wurtzite BAs (P63mc)
functional: GW (G₀W₀@PBE)
computed smallest direct gap: 2.835 eV
expt.: BAs (zinc blende, F-43m): smallest direct gap = 4.12 eV (300 K, spectroscopic ellipsometry)

Sm3Co11B4 (P6/mmm)
functional: DFT-PBE
volume: 12.1 Å³ per atom

AlBN2 (P3m1), pressure: 4 GPa
functional: DFT (LDA)
lowest optical phonon at the zone centre (negative if imaginary): 305.7 cm⁻¹
mean electronic relative permittivity: 4.825

SrLiMnAs2 (I-4m2)
functional: DFT-PBEsol
density: 5.064 g/cm³
mean distance to the nearest neighbour: 2.643 Å
lattice constant a: 4.160 Å
lattice constant c: 11.34 Å
mean distance from the Li site to its 4 nearest neighbours: 2.479 Å